Computed values

1. ordered W0.75Mo0.25Se2 in Pmm2: GFN1-xTB (tight binding) electron effective mass 0.68 electron masses
2. ZrPtS4 in P2/m, (100)-plane biaxial strain: +1.5%: vdW-DF2 electron effective mass 0.47 electron masses
3. Mg3Al2N4 in C2/c, uniaxial strain ∥ [100]: +1.2%: DFT-LDA electron effective mass 0.28 electron masses
4. scheelite thorium germanate, (001)-plane biaxial strain: -1.5%: r2SCAN meta-GGA electron effective mass 0.69 electron masses
5. ScGe2SbS5, free-standing 2D crystal: AM05 (remark: doubtful: the result may have an error that comes from the set-up or the analysis) electron effective mass 1.35 electron masses
6. MgLaLuO4 in I4mm: mBJ electron effective mass 1.43 electron masses
7. MgLa2TiO6 in P2_1/c: DFT (PBE) electron effective mass 2.26 electron masses
8. HfSn3S8 in R-3m, -1.5% uniaxial strain along [1-100], other dimensions held: DFT (PBE) electron effective mass 0.41 electron masses
9. ordered AlP0.5As0.5 in R3m: PBE+D3(BJ) electron effective mass 0.32 electron masses
10. sodium tetrafluoroaurate in I4/mcm, (110)-plane biaxial strain: -1%: DFT (PBEsol) (remark: doubtful) electron effective mass 2.27 electron masses
11. Hf3ZrO8 in I-42m, +2% uniaxial strain along [001]: vdW-DF-cx electron effective mass 0.90 electron masses
12. anatase hafnium oxide, ε_biax = +1% in the (001) plane, all other strains zero: DFT (PBEsol) electron effective mass 0.59 electron masses
13. chalcopyrite LiInTe2 in I-42d: PBE+D3(BJ) electron effective mass 0.17 electron masses
14. ordered AlTe0.25Se0.25S0.5 in P3m1: DFT-LDA (remark: doubtful: the gap is so narrow that the bands may be inverted) electron effective mass 0.45 electron masses
15. La2PbSnO6 in R-3: PBE+U electron effective mass 1.10 electron masses
16. ordered Ge1.5Si1.5N4 in Cc, pressurized to 20 GPa: DFT (PBE) electron effective mass 0.44 electron masses
17. ordered GaP0.5As0.5 in P3m1: DFT (PBEsol) electron effective mass 0.15 electron masses
18. ordered Sn0.25Ge0.5Si0.25O2 in P2: DFT (PBE) electron effective mass 0.23 electron masses
19. ordered W0.5Mo0.5SeTe in P-6m2, ε_biax = +2.4% in the (0001) plane, all other strains zero: r²SCAN+rVV10 (remark: doubtful: the gap is so narrow that the bands may be inverted) electron effective mass 0.63 electron masses
20. Al3GaB2N6 in P1: DFT (PBEsol) electron effective mass 0.42 electron masses
21. Te2MoO9 in P-3m1: DFT (PBEsol) electron effective mass 0.23 electron masses
22. CdInAlO4 in R3m, uniaxial strain ∥ [11-20]: +1%: PBEsol+D3 (remark: doubtful: the differences between the cells may be largely numerical noise or rounding) electron effective mass 0.21 electron masses
23. Cs2FeGaS4 in C2, +3% biaxial strain in the (001) plane: DFT (PBE) (remark: doubtful) electron effective mass 4.10 electron masses
24. WZ indium phosphide: DFT-LDA electron effective mass 0.05 electron masses; vs observed: InP (P63mc): electron mass 0.078 m_e (nanostructure, along c, magneto-photoluminescence up to 29 T)
25. ordered Cs0.5Rb0.5Au in P4/mmm: DFT (PBE) (remark: doubtful) electron effective mass 0.27 electron masses
26. Ba2OI2 in Cmmm: r2SCAN meta-GGA electron effective mass 0.61 electron masses
27. KMgSb in P4/nmm, (001)-plane biaxial strain: -4.5%: DFT-LDA electron effective mass 0.14 electron masses
28. In2GaP3 in Cc: DFT (PBE) electron effective mass 0.06 electron masses
29. H4NF-I: r²SCAN+D4 electron effective mass 0.63 electron masses
30. Mg3Zn3S5Se in P3m1, uniaxial strain ∥ [11-20]: -2.25%: LAK electron effective mass 0.26 electron masses
31. ordered Mg0.5Zn0.5O in R-3m, ε_biax = +2% in the (0001) plane, all other strains zero: mBJ electron effective mass 0.38 electron masses
32. NaFeSn2O6 in C2/c, (001)-plane biaxial strain: +1.6%: DFT (PBEsol) (remark: not the ground state; doubtful) electron effective mass 1.89 electron masses